Simulation summary

compound, symmetry, case, method, remark, result, experiment
MnIr₃, I4/mmm, collinear up-up-down state, r2SCAN, -, total magnetic moment per atom 0.25 μB per atom, -
Cd2Hg2SeTe3, P3m1, -, SevenNet-l3i5 (machine-learned potential), -, elastic modulus C44 10.39 GPa; ν_H 0.354; longitudinal sound velocity v_l (polycrystalline) 2.801 km/s; transverse acoustic velocity v_T in polycrystalline form 1.333 km/s; Debye temperature from elastic wave velocities 136.2 K, -
TaNi₄, I4/m, -, PBEsol, -, calculated energy gap 0.00 eV, -
AuSb₂, Fm-3m, -, r²SCAN+D4, -, N(E) within ~0.2 eV of E_F 0.338 states/eV per atom; ⟨v_F⟩ 11.26 10⁵ m/s; elastic modulus C11 86.15 GPa; elastic modulus C12 80.30 GPa; elastic modulus C44 -14.40 GPa, -
BeZnTe₂, Pna2₁, -, AM05, doubtful, m_e* 0.37 m0, -
CaCoIn2, Cmcm, -, SevenNet-l3i5 (machine-learned potential), -, enthalpy of formation -0.22 eV/atom, -
CoPt3, Pm-3m, +0.75% uniaxial strain along [110], MEAM (force field), -, mean atomic volume 14.4 Å^3/atom, unstrained CoPt3 (Pm-3m): volume 14.06 Å³/atom (diffraction)
FeNi7B4, Cmm2, -, PBEsol, -, longitudinal sound velocity v_l (polycrystalline) 7.195 km/s; transverse acoustic velocity v_T in polycrystalline form 3.732 km/s; Debye temperature from elastic wave velocities 609.1 K, -
FeCoNi₆, Cmcm, +1% isotropic strain within the (010) plane, PBEsol, -, N(E) within ~0.4 eV of E_F 1.105 states/eV per atom; spin polarisation in the vicinity of the Fermi level -65.88 %; highest spin moment of any atom 2.835 μ_B; E(ε) − E(0) 1.639 meV/atom; mean in-plane normal stress in the tension-positive convention 2.539 GPa, -
Cs₂NiBrCl₅, I4mm, -, HSE06, doubtful: the cell may not be fully relaxed, m_e* 1.16 m0, -
Zr₂SnSSe₅, Cm, -0.8% isotropic strain within the (001) plane, HSE06+D3(BJ), -, calculated minimum direct band gap 1.043 eV, -
TiWMn4, F-43m, -, PBEsol, -, enthalpy of formation -0.20 eV/atom, -
Ba₂SrAl₂SnO₉, P-3m1, +2.25% isotropic strain within the (0001) plane, PBEsol, -, E(ε) − E(0) 10.54 meV/atom; mean in-plane normal stress in the tension-positive convention 6.335 GPa, -
Sc₃Rh₂Pt, P4/mmm, -3% isotropic strain within the (001) plane, r2SCAN, -, mean atomic volume 16.6 Å^3/atom, -
Cu₃Sn₂Sb, P4/mmm, -, OFR2, -, enthalpy of formation 0.31 eV/atom, -
CaMn₂P₂, I4/mmm, +1% isotropic strain within the (001) plane, r2SCAN, -, N(E) within ~0.2 eV of E_F 0.584 states/eV per atom; spin polarisation in the vicinity of the Fermi level -49.08 %; highest spin moment of any atom 1.446 μ_B, "unstrained CaMn2P2 (P-3m1): ordered moment 4.2 μB (single crystal, for Mn, 6 K, single-crystal neutron diffraction)"
ferroelectric LiTaO3, R3c, +3.38% shear strain between [0001] and [11-20], LAK, -, m_e* 0.92 m0, -
CuInSb, I4mm, -, rVV10, -, N(E) within ~0.2 eV of E_F 0.436 states/eV per atom; ⟨v_F⟩ 8.308 10⁵ m/s, -
Ga₄GeSb₂Te, Fmm2, Fmm2-ordered, optB88-vdW, doubtful: it includes the strain energy of another functional's geometry, enthalpy of formation -0.15 eV/atom, -
HfGaS₂, R-3m, -, WC, -, N(E) within ~0.2 eV of E_F 0.453 states/eV per atom; ⟨v_F⟩ 5.457 10⁵ m/s, -
La₂BiTe, Cmme, -, PBEsol, -, mean atomic volume 34.0 Å^3/atom, -
Ir₃Co, I4/mmm, "ε_[001] = -1%, uniaxial", PBEsol, -, N(E) within ~0.2 eV of E_F 1.214 states/eV per atom; ⟨v_F⟩ 4.220 10⁵ m/s; spin polarisation in the vicinity of the Fermi level 3.23 %; highest spin moment of any atom 1.009 μ_B; m_L (most magnetic element) 0.006 μ_B; E(ε) − E(0) 1.787 meV/atom, -
CoB, I4₁/amd, -, r2SCAN, -, N(E) within ~0.2 eV of E_F 0.628 states/eV per atom, -
Fe2Mn3Pt2Ni, Amm2, -, PBEsol, -, mean atomic volume 12.2 Å^3/atom, -